Calculated properties

Q: What does r²SCAN give for orthorhombic PdSn$_4$ (Ccce)?
A: The average volume per atom is 24 Å³/atom.
In the lab, it shows a volume of 23.55 Å³/atom (diffraction).

Q: What does r²SCAN give for monoclinic ordered Sr$_{0.5}$Ca$_{0.5}$H$_2$ (P2$_1$/m)?
A: The average volume per atom is 13 Å³/atom.

Task: estimate the r2SCAN+rVV10 result for In8SbAs7 (F-43m).
Answer: average volume per atom 29 Å³/atom

Task: estimate the r²SCAN result for the Er-Fe-Co compound ErFe2Co3 (Cmmm).
Answer: average volume per atom 14 Å³/atom

Q: What does r²SCAN give for hexagonal SrZn$_2$ (P6/mmm)?
A: The average volume per atom is 25 Å³/atom.
When SrZn2 (Imma) is measured, the volume is 24.28 Å³/atom (diffraction).

Q: What does r²SCAN give for CaZnF4 (I41/a)?
A: The average volume per atom is 13 Å³/atom.
When it is measured, the volume is 13.00 Å³/atom (diffraction).

Q: What does r²SCAN give for orthorhombic YRuO$_3$ (Pnma)?
A: The average volume per atom is 11 Å³/atom.

Task: estimate the r²SCAN result for NaBaAlH6 (Pnma).
Answer: average volume per atom 13 Å³/atom

Task: estimate the r²SCAN result for rhombohedral GaV$_2$MoO$_6$ (R3).
Answer: average volume per atom 10 Å³/atom

Q: What does r²SCAN give for Cu2CdSnSe3S (Cm)?
A: The average volume per atom is 24 Å³/atom.

Task: estimate the r²SCAN result for orthorhombic Na$_2$CdCl$_4$ (Pbam).
Answer: average volume per atom 24 Å³/atom

Q: What does r²SCAN give for cubic Cu$_6$ZnSi (Fm-3m)?
A: The average volume per atom is 12 Å³/atom.

Task: estimate the r²SCAN result for monoclinic Ta$_4$Nb$_2$C$_5$ (C2/m).
Answer: average volume per atom 12 Å³/atom

Q: What does r²SCAN give for Ba6Ga5N (R-3c)?
A: The average volume per atom is 32 Å³/atom.

Q: What does r2SCAN+rVV10 give for orthorhombic potassium calcium chloride (Pnma)?
A: The average volume per atom is 28 Å³/atom.

Task: estimate the r2SCAN+rVV10 result for tetragonal Y$_2$PbTe (I4$_1$/amd).
Answer: average volume per atom 30 Å³/atom

Task: estimate the r²SCAN result for monoclinic SrCaAl$_4$O$_8$ (P2$_1$).
Answer: average volume per atom 13 Å³/atom

Q: What does r2SCAN+U give for orthorhombic lithium manganese arsenate (Pnma)?
A: The average volume per atom is 12 Å³/atom.

Q: What does r²SCAN give for tetragonal DyTi$_2$Ir$_2$ (I4/mmm)?
A: The average volume per atom is 19 Å³/atom.

Task: estimate the r2SCAN+rVV10 result for rhombohedral GeI$_3$ (R-3).
Answer: average volume per atom 42 Å³/atom

Q: What does r2SCAN+rVV10 give for tetragonal CaPbTe$_2$ (P4/mmm)?
A: The average volume per atom is 33 Å³/atom.

Task: estimate the GGA-PBEsol result for Heusler MgNi$_2$In (Fm-3m).
Answer: average volume per atom 14 Å³/atom

Q: What does r²SCAN give for tetragonal SrLa$_2$Ta$_2$N$_6$ (I4/mmm)?
A: The average volume per atom is 15 Å³/atom.

Q: What does r²SCAN give for cubic Dy$_4$NiAl (F-43m)?
A: The average volume per atom is 25 Å³/atom.

Task: estimate the r²SCAN result for Y3Rh4Ge13 (Pm-3n).
Answer: average volume per atom 18 Å³/atom

Q: What does r²SCAN give for cubic Ca$_3$PI$_3$ (I4$_1$32)?
A: The average volume per atom is 34 Å³/atom.
When it is measured, the volume is 33.35 Å³/atom (diffraction).

Task: estimate the r2SCAN+rVV10 result for cubic Y$_2$PdSn (Fm-3m).
Answer: average volume per atom 24 Å³/atom

Q: What does r²SCAN give for cubic perovskite SrVO$_3$?
A: The average volume per atom is 11 Å³/atom.
In the lab, SrVO3 (Pm-3m) shows a volume of 11.32 Å³/atom (diffraction).

Q: What does r2SCAN+rVV10 give for orthorhombic YNi$_2$In (Pmma)?
A: The average volume per atom is 17 Å³/atom.

Task: estimate the HSE06+D3 result for triclinic C$_{12}$H$_7$O$_3$F (P-1).
Answer: average volume per atom 10 Å³/atom
When it is measured, the volume is 9.84 Å³/atom (120 K, diffraction).

Q: What does rev-vdW-DF2 give for rhombohedral Sc$_2$PbS (R3m)?
A: The average volume per atom is 21 Å³/atom.

Task: estimate the r2SCAN+rVV10 result for orthorhombic Bi$_2$ClF$_5$ (Immm).
Answer: average volume per atom 16 Å³/atom